First-principles data

Within HSE06 with spin–orbit coupling, holes in LaAuSb2 [P4/nmm] is found to have a Seebeck coefficient α for a doping density of 1e+18/cm³ at 900 K of -25 μV K⁻¹, a Seebeck coefficient α for a doping density of 1e+19/cm³ at 900 K of -25 μV K⁻¹ and a Seebeck coefficient α for a doping density of 1e+20/cm³ at 900 K of -26 μV K⁻¹.

Within HSE06, the random-alloy phase of Ba1.875Sr1.125GeO [#62] is found to have a calculated electronic band gap E_g with SOC included of 0.59 eV and a calculated band gap bowing parameter of 0.15 eV.

Within r2SCAN+rVV10, SnHgK2I6 [#146] is found to have an EFG V_zz (Hg) of 47.7 ×10²¹ V/m², a quadrupole asymmetry parameter for mercury of 0.00, a Hg quadrupolar coupling magnitude of 446 MHz and a frequency of the uppermost Hg NQR line of 223 MHz.

Within r2SCAN with HSE06 band edges, a magnesium substitutional on yttrium in W2CuYO8 [#2] (at the allowed chemical potentials that minimize its formation energy) (remark: further charges may be stable) is found to have a formation energy ΔE_f with the Fermi level at the center of the bandgap of -0.02 eV.

Within r2SCAN, Zn5Au2Ag5 [#12] is found to have an EFG V_zz (Au) of 6.58 ×10²¹ V/m², a quadrupole asymmetry parameter for gold of 0.25, an Au quadrupolar coupling magnitude of 87.1 MHz and a frequency of the uppermost Au NQR line of 44.0 MHz.

Pm-3m PbTiO3(110) on top of R-3c AlF3(10-14) was studied in r2SCAN+rVV10, where its interface dipole equals -4.20 eV.

Within r2SCAN with HSE06 band edges, a manganese substitutional on barium in cubic barium fluoride is found to have a classical barrier for nonradiative electron capture in the +1 charge state of 0.49 eV.

Within r2SCAN+rVV10, Ag3Pt3Te8 [R-3m] is found to have an EFG V_zz (Pt) of -8.52 ×10²¹ V/m² and a quadrupole asymmetry parameter for platinum of 0.97.

Within r2SCAN, the 193Ir Mössbauer parameters of Ga5PtIrLa [#44] is found to have an Ir Mössbauer ΔE_Q of 0.60 mm/s, an EFG V_zz (Ir) of 3.41 ×10²¹ V/m² and a quadrupole asymmetry parameter for iridium of 0.94.

N-type carriers in SrGeOSe2 [#19] was studied in HSE06 with spin–orbit coupling, where its max. power factor/τ (T = 300 K) equals 4.7 ×10¹⁰ W/(m K² s), its max. power factor/τ (T = 600 K) equals 10 ×10¹⁰ W/(m K² s) and its max. power factor/τ (T = 900 K) equals 15 ×10¹⁰ W/(m K² s).

Within r2SCAN, AgMnLa2As2O2 [#115] is found to have an rms displacement of As along c at 298 K of 0.101 Å, an rms vibrational amplitude of arsenic in a direction perpendicular to c at 298 K of 0.102 Å, an rms displacement of O along c at 298 K of 0.102 Å and an rms vibrational amplitude of oxygen in a direction perpendicular to c at 298 K of 0.080 Å.

The 197Au Mössbauer spectrum of ZrAuGe2 [P4/nmm] was studied in r2SCAN, where its Au Mössbauer ΔE_Q equals 0.67 mm/s, its EFG V_zz (Au) equals 6.36 ×10²¹ V/m² and its quadrupole asymmetry parameter for gold equals 0.00.

Within HSE06 with spin–orbit coupling, ordered Hg0.2Cd0.8Te [#160] is found to have an intrinsic c-axis conductivity normalised by the relaxation time τ at 600 K of 0.0014 ×10¹⁸ per Ω m s and an intrinsic c-axis conductivity normalised by the relaxation time τ at 900 K of 0.027 ×10¹⁸ per Ω m s.

Within r2SCAN, the 193Ir Mössbauer parameters of Ir2Ca3Si3 [#63] is found to have an Ir Mössbauer ΔE_Q of 2.52 mm/s, an EFG V_zz (Ir) of 16.3 ×10²¹ V/m² and a quadrupole asymmetry parameter for iridium of 0.04.

Within r2SCAN with spin–orbit coupling, FeAgF4 [#63] is found to have a magnetocrystalline anisotropy K of 0.35 MJ/m³ and an E_MCA of 0.18 meV per magnetic atom.

Within r2SCAN with HSE06 band edges, a lithium substitutional on magnesium in GaMg2CuSe4 [#121] (remark: further charges may be stable) is found to have a reorganization energy for electron capture by the q = 0 defect of 0.15 eV, a luminescence peak if a centre of charge 0 captures an electron radiatively of 1.57 eV and an emission bandwidth at 300 K for electron capture by a center of charge 0 of 0.20 eV.

Within G0W0@r2SCAN, plus r2SCAN's shift by spin-orbit coupling, RuSe2 [Pa-3] (on the r2SCAN structure) is found to have a calculated E_g of 0.73 eV. In experiments on it, the band gap is 0.9 eV.

I4/m Nb21S8(110) on top of Fm-3m LiI(100) was studied in r2SCAN+rVV10, where its interface dipole equals 0.68 eV.

Within GW (G0W0@r2SCAN), InCuSr2O3S [#129] is found to have a calculated E_g of 2.35 eV. In the lab, it shows a band gap of 2.29 eV (powder, diffuse reflectance).

Within r2SCAN, the 193Ir Mössbauer parameters of Ga5IrSc [#123] is found to have an Ir Mössbauer ΔE_Q of 0.95 mm/s, an EFG V_zz (Ir) of 6.17 ×10²¹ V/m² and a quadrupole asymmetry parameter for iridium of 0.00.

Holes in Al2Ge2O7 [C2/c] was studied in HSE06 with spin–orbit coupling (remark: The holes are so heavy that they may hop rather than move in bands, which the calculation assumes), where its max. power factor/τ (T = 300 K) equals 10 ×10¹⁰ W/(m K² s), its max. power factor/τ (T = 600 K) equals 17 ×10¹⁰ W/(m K² s) and its max. power factor/τ (T = 900 K) equals 18 ×10¹⁰ W/(m K² s).

Within G0W0@r2SCAN, YNiSb [F-43m] (on the r2SCAN structure) is found to have a calculated direct band gap of 1.42 eV.

Within r2SCAN, Ga2Zn2Au2Sc [#166] is found to have an Au quadrupolar coupling magnitude of 120 MHz and a frequency of the uppermost Au NQR line of 60.2 MHz.

Within HSE06 with spin–orbit coupling, n-type carriers in Si(CN2)2 (silicon dicarbodiimide) [#224] is found to have a max. power factor/τ (T = 300 K) of 27 ×10¹⁰ W/(m K² s), a max. power factor/τ (T = 600 K) of 45 ×10¹⁰ W/(m K² s) and a max. power factor/τ (T = 900 K) of 59 ×10¹⁰ W/(m K² s).